First-principles data

According to rev-vdW-DF2, WMoSe₄ in P6̄m2 has a mean atomic volume of 20.6 Å3/atom.

At the rev-vdW-DF2 level, BePbSTe in R3m (uniaxially strained by -2.4% along [112̄0]) shows a mean atomic volume of 23.0 Å3/atom.

According to PBE, Ga₂Al₂N₃As in P3m1 (uniaxially strained by +2% along [112̄0]) has a mean atomic volume of 13.7 Å3/atom.

According to PBEsol, Ti₃TaSi₈ in Cm (uniaxially strained by +1.2% along [010]) has a mean atomic volume of 14.2 Å3/atom.

Experiment gives YRh3B (Pm-3m) a volume of 14.44 Å³/atom (diffraction). According to PBEsol, cubic perovskite YRh₃B has a mean atomic volume of 14.4 Å3/atom.

At the PBE level, PbSiC₂ in P3m1 shows a mean atomic volume of 14.4 Å3/atom.

According to r2SCAN, AgIn in P3̄m1 (ε_biax = +2% in the (0001) plane) has a mean atomic volume of 21.6 Å3/atom.

According to PET-OMat-S (machine-learned potential), Heusler Ni₂ScIn has a mean atomic volume of 15.4 Å3/atom.

According to MACE-MPA-0 (machine-learned potential), Ag2CuAl in P4/mmm has a mean atomic volume of 15.6 Å3/atom.

According to bond-order (force field), Cd₃Se₂Te in P3m1 has a mean atomic volume of 29.5 Å3/atom.

According to PBEsol, MgMn6Sn6 in P6/mmm (spins alternating (10-11) planes) has a mean atomic volume of 17.2 Å3/atom.

At the r2SCAN level, In₃As₂Sb in I4̄m2 shows a mean atomic volume of 30.7 Å3/atom.

At the PBEsol level, Lu₂O₂Se in P3̄m1 shows a mean atomic volume of 15.6 Å3/atom.

At the rVV10 level, Pb2V2Te5 in P-3m1 shows a mean atomic volume of 30.4 Å3/atom.

At the SevenNet-l3i5 (machine-learned potential) level, TiZrS₃O in Amm2 shows a mean atomic volume of 19.1 Å3/atom.

As measured, unstrained MgO (Fm-3m) has a volume of 9.35 Å³/atom (300 K, diffraction). According to AM05, h-MgO (uniaxially strained by +2.25% along [0001]) has a mean atomic volume of 11.5 Å3/atom.

Measurements on unstrained Ti3Au (Pm-3n) find a volume of 16.54 Å³/atom (diffraction). According to vdW-DF-C09, beta-Ti₃Au (ε_biax = +1.6% in the (001) plane) has a mean atomic volume of 16.4 Å3/atom.

In the lab, unstrained CdTe (F-43m) shows a volume of 34.01 Å³/atom (diffraction). According to PET-OMAD-S (machine-learned potential), zinc-blende CdTe in F-43m (-1% biaxial strain in the (110) plane) has a mean atomic volume of 33.9 Å3/atom.

According to PBE+D3(BJ), W3TiS6Se2 in P3m1 has a mean atomic volume of 18.1 Å3/atom.

When SrC2 (I4/mmm) is measured, the volume is 19.09 Å³/atom (diffraction). According to r2SCAN, tetragonal SrC2 in I4/mmm has a mean atomic volume of 19.1 Å3/atom.

According to PBEsol, HgZnSe₂ in R3m has a mean atomic volume of 25.5 Å3/atom.

According to EAM (force field), FeCo₂Pd₄ in R3̄m has a mean atomic volume of 13.5 Å3/atom.

Experiment gives GaSe (P-6m2) a volume of 24.14 Å³/atom (diffraction). At the PBE+D3(BJ) level, GaSe in P6₃/mmc shows a mean atomic volume of 20.5 Å3/atom.

At the PET-OMAD-S+D3(BJ) (machine-learned potential) level, Al₄P₃As in Pm (ε_biax = -1.5% in the (100) plane) shows a mean atomic volume of 20.1 Å3/atom.

According to GFN1-xTB (tight binding), ZrSi₃C₂Ge₂ in R3m (at a pressure of 5 GPa) has a mean atomic volume of 16.5 Å3/atom.

At the PET-OMAD-S (machine-learned potential) level, HfTi₃Si₄ in Pmm2 shows a mean atomic volume of 15.1 Å3/atom.

At the SevenNet-l3i5 (machine-learned potential) level, TiMoRu₃Co₃ in Pm shows a mean atomic volume of 13.0 Å3/atom.

According to MACE-MPA-0 (machine-learned potential), ZrHfN in Pmn2₁ has a mean atomic volume of 15.8 Å3/atom.

In the lab, BiOF (P4/nmm) shows a volume of 14.57 Å³/atom (diffraction). According to PBEsol, BiOF in R3̄m has a mean atomic volume of 15.3 Å3/atom.

According to MACE-MPA-0 (machine-learned potential), Zn2SnSiO6 in R3 (-1.2% biaxial strain in the (0001) plane) has a mean atomic volume of 10.5 Å3/atom.

According to PBE, SrSnHfTiO₆ in F4̄3m has a mean atomic volume of 13.2 Å3/atom.

According to MACE-MPA-0+D3(BJ) (machine-learned potential), InGaAl₂O₆ in R3 (ε_biax = -0.8% in the (0001) plane) has a mean atomic volume of 9.7 Å3/atom.